{"compound": "Br1 S2 Tl5", "space_group": "I4/mcm, No. 140", "system": "start: r²SCAN", "method": "GW (G₀W₀@r²SCAN)", "calculated Eg [eV]": 1.03}
{"compound": "CaBeF4", "space_group": "P21/c", "method": "r2SCAN", "enthalpy of formation [eV atom⁻¹]": -3.89}
{"compound": "Ba2 Cr1 O6 Ta1", "space_group": "Fm-3m, No. 225", "method": "r2SCAN", "net magnetization [Bohr magnetons per atom]": 0.00}
{"compound": "Be1 Na1 P1", "space_group": "P-6m2, No. 187", "method": "r2SCAN", "volume per atom [Å³ per atom]": 17.3}
{"compound": "Pb1 Rb1 Sb1", "space_group": "P-4m2, No. 115", "method": "r²SCAN+rVV10", "enthalpy of formation [eV atom⁻¹]": -0.38}
{"compound": "Al(OH)F2·H2O", "space_group": "Cmc21, No. 36", "method": "r²SCAN+rVV10", "enthalpy of formation [eV atom⁻¹]": -2.26}
{"compound": "Au1 Ba1 C4 Cs1", "space_group": "I4mm, No. 107", "method": "HSE06", "net magnetization [Bohr magnetons per atom]": 0.00}
{"compound": "Au1 Cu1 I4", "space_group": "P42/mcm, No. 132", "method": "r²SCAN+rVV10", "calculated density [g/cm^3]": 5.63, "cohesive energy of the solid [eV atom⁻¹]": 2.31}
{"compound": "LiLuPb", "space_group": "Pnma", "method": "r2SCAN", "volume per atom [Å³ per atom]": 22.6}
{"compound": "orthorhombic CaMoO3", "method": "r²SCAN+U", "enthalpy of formation [eV atom⁻¹]": -2.63, "observed": "formation enthalpy -299.4 kcal/mol (298 K)"}
{"compound": "Ge1 S2 Se4 Si2", "space_group": "Fdd2, No. 43", "method": "PBE", "calculated Eg [eV]": 1.91}
{"compound": "As2 Mn2 Pb1", "space_group": "I4/mmm, No. 139", "method": "r2SCAN", "calculated Eg [eV]": 0.00}
{"compound": "thorium orthogermanate", "space_group": "I41/amd, No. 141", "method": "PBE", "volume per atom [Å³ per atom]": 14.7, "observed": "volume 14.24 Å³/atom (diffraction)"}
{"compound": "Chevrel-phase LaMo6Se8", "method": "derived from a Pourbaix diagram (r²SCAN, with tabulated energies of ions and oxides)", "worst-case Pourbaix instability ΔG_pbx normalised per molybdenum atom (pH = 0, E = −0.2 to 0.2 V) [eV]": 1.15}
{"compound": "CsRb2Au2Br", "space_group": "Cmcm", "method": "r²SCAN+rVV10", "net magnetization [Bohr magnetons per atom]": 0.00}
{"compound": "Ba1 Ni3 O6", "space_group": "P-31m, No. 162", "method": "r²SCAN+rVV10", "calculated density [g/cm^3]": 5.36, "energy relative to competing phases [meV per atom]": 47, "cohesive energy of the solid [eV atom⁻¹]": 4.94}
{"compound": "Cu1 Pb1 S3 Sc1", "space_group": "Cmcm, No. 63", "method": "HSE06", "calculated Eg [eV]": 2.05}
{"compound": "Mn3Pd5", "space_group": "Cmmm", "method": "PBE", "calculated Eg [eV]": 0.00}
{"compound": "As4 Ba2 Mn3 Ru1", "space_group": "C2/m, No. 12", "method": "r2SCAN", "calculated Eg [eV]": 0.00}
{"compound": "Cl2 Cs2 F2 Zn1", "space_group": "Pnma, No. 62", "method": "r²SCAN+rVV10", "calculated Eg [eV]": 5.25}
{"compound": "Cs2CaOsH6", "space_group": "Fm-3m", "method": "r2SCAN", "volume per atom [Å³ per atom]": 15.2}
{"compound": "Ba1 Br3 Li1", "space_group": "Pnma, No. 62", "method": "r2SCAN", "volume per atom [Å³ per atom]": 29.0}
{"compound": "lithium alanate", "space_group": "P-42c, No. 112", "method": "r2SCAN", "net magnetization [Bohr magnetons per atom]": 0.00}
{"compound": "Cr3 Fe1 P4", "space_group": "P21, No. 4", "method": "r2SCAN", "maximum atomic magnetic moment μ_max [Bohr magnetons]": 2.28, "μ0M [T]": 0.24, "absolute value of the spin polarization at EF [%]": 22, "min(E_non-FM) − EFM [meV per magnetic atom]": -16}